- HfTaVC₃ (space group C2/c): PET-MAD-S 1.6 (machine-learned potential) (remark: without LO-TO splitting) highest-frequency Γ mode without LO–TO splitting 717 cm⁻¹
- Pb₂CGe (space group P4̄m2): rev-vdW-DF2 (remark: without LO-TO splitting) highest-frequency Γ mode without LO–TO splitting 410 cm⁻¹
- ZrTiN2I2 (space group Pmm2): PET-OMAD-S+D3(BJ) (machine-learned potential) (remark: without LO-TO splitting) highest-frequency Γ mode without LO–TO splitting 664 cm⁻¹
- B3 BeS: DFT (PBE) (remark: without LO-TO splitting) highest-frequency Γ mode without LO–TO splitting 556 cm⁻¹
- YHF (space group F4̄3m), at p = 12 GPa: DFT-LDA (remark: doubtful; without LO-TO splitting) highest-frequency Γ mode without LO–TO splitting 1101 cm⁻¹
- Hf2W (space group Cmmm): PET-MAD-S 1.6 (machine-learned potential) (remark: without LO-TO splitting) highest-frequency Γ mode without LO–TO splitting 161 cm⁻¹
- zinc blende CdSe (space group F4̄3m): PBE+D3 (remark: without LO-TO splitting) highest-frequency Γ mode without LO–TO splitting 168 cm⁻¹; vs lab value: zone-centre TO phonon = 169 cm⁻¹ (zincblende, 300 K)
- ordered CdS₀.₅Se₀.₅ (space group P4̄m2), (001) plane strained biaxially by +4.5%, remaining dimensions unchanged: DFT (PBEsol) (remark: without LO-TO splitting) highest-frequency Γ mode without LO–TO splitting 215 cm⁻¹
- Mg₂SnGeO₆ (space group R3): SevenNet-0 (machine-learned potential) (remark: without LO-TO splitting) highest-frequency Γ mode without LO–TO splitting 628 cm⁻¹
- LaLuAl₂O₆ (space group R32): SevenNet-l3i5+D3(BJ) (machine-learned potential) (remark: without LO-TO splitting) highest-frequency Γ mode without LO–TO splitting 745 cm⁻¹
- ScInN2 (space group P3m1): DFT (PBEsol) (remark: without LO-TO splitting) highest-frequency Γ mode without LO–TO splitting 560 cm⁻¹
- Sr₂ZrTiO₆ (space group I4/m): DFT (PBEsol) (remark: without LO-TO splitting) highest-frequency Γ mode without LO–TO splitting 807 cm⁻¹
- ZrZn₂Al (space group P4/mmm): DFT (PBEsol) (remark: without LO-TO splitting) highest-frequency Γ mode without LO–TO splitting 323 cm⁻¹
- KLaHf2O6 (space group Fm-3m): DFT (PBEsol) (remark: without LO-TO splitting) highest-frequency Γ mode without LO–TO splitting 882 cm⁻¹
- Sr₂TiZrSe₆ (space group P4/mmm): MACE-MPA-0 (machine-learned potential) (remark: without LO-TO splitting) highest-frequency Γ mode without LO–TO splitting 226 cm⁻¹
- AlB2-type TiB₂ (space group P6/mmm), at p = 4 GPa: DFT (PBEsol) (remark: without LO-TO splitting) highest-frequency Γ mode without LO–TO splitting 919 cm⁻¹
- BaSb₂O₆ (space group P3̄1m), -1.2% (0001) biaxial strain: DFT (PBE) (remark: without LO-TO splitting) highest-frequency Γ mode without LO–TO splitting 626 cm⁻¹
- cubic Laves phase ScAl₂: WC (remark: without LO-TO splitting) highest-frequency Γ mode without LO–TO splitting 483 cm⁻¹
- In3Te4 (space group Fd-3m): DFT-LDA (remark: without LO-TO splitting) highest-frequency Γ mode without LO–TO splitting 152 cm⁻¹
- Co₂RuSi (space group Fm3̄m), same cell size and shape as Co₂FeSi: MACE-MPA-0 (machine-learned potential) (remark: without LO-TO splitting) highest-frequency Γ mode without LO–TO splitting 277 cm⁻¹
- rock-salt TiC (space group Fm-3m), +0.75% biaxial strain in the (001) plane: DFT (PBE) (remark: without LO-TO splitting) highest-frequency Γ mode without LO–TO splitting 519 cm⁻¹
- ScCu3In2O6 (space group C2/m): SevenNet-l3i5 (machine-learned potential) (remark: without LO-TO splitting) highest-frequency Γ mode without LO–TO splitting 643 cm⁻¹
- NaGaF₄ (space group R3̄m): DFT-LDA (remark: without LO-TO splitting) highest-frequency Γ mode without LO–TO splitting 593 cm⁻¹
- WSSe, sheet, +0.75% biaxial strain in its plane: DFT (PBE) (remark: without LO-TO splitting) highest-frequency Γ mode without LO–TO splitting 400 cm⁻¹
- ordered Ge₀.₁₂₅Si₀.₈₇₅C (space group P3m1): PET-OMAD-S (machine-learned potential) (remark: without LO-TO splitting) highest-frequency Γ mode without LO–TO splitting 892 cm⁻¹
- ordered InP₀.₅Sb₀.₅ (space group P3m1): DFT (PBEsol) (remark: without LO-TO splitting) highest-frequency Γ mode without LO–TO splitting 292 cm⁻¹
- Ca₂WTeO₈ (space group I4̄): SevenNet-0 (machine-learned potential) (remark: without LO-TO splitting) highest-frequency Γ mode without LO–TO splitting 832 cm⁻¹
- antifluorite Mg₂Sn (space group Fm3̄m): DFT (PBEsol) (remark: without LO-TO splitting) highest-frequency Γ mode without LO–TO splitting 216 cm⁻¹; vs lab value: highest zone-centre phonon = 221 cm⁻¹ (antifluorite, ceramic, 300 K, Raman spectroscopy)
- KLiTa₂O₆ (space group R3): DFT (PBEsol) (remark: without LO-TO splitting) highest-frequency Γ mode without LO–TO splitting 938 cm⁻¹
- ordered GaSe₀.₅S₀.₅, freestanding sheet: DFT (PBEsol) (remark: without LO-TO splitting) highest-frequency Γ mode without LO–TO splitting 347 cm⁻¹
- Ca2AsCl (space group P3m1): PBE+D3 (remark: without LO-TO splitting) highest-frequency Γ mode without LO–TO splitting 254 cm⁻¹
- NbAsO5 (space group P4/nmm), on the lattice of NbPO5: DFT (PBEsol) (remark: without LO-TO splitting) highest-frequency Γ mode without LO–TO splitting 1074 cm⁻¹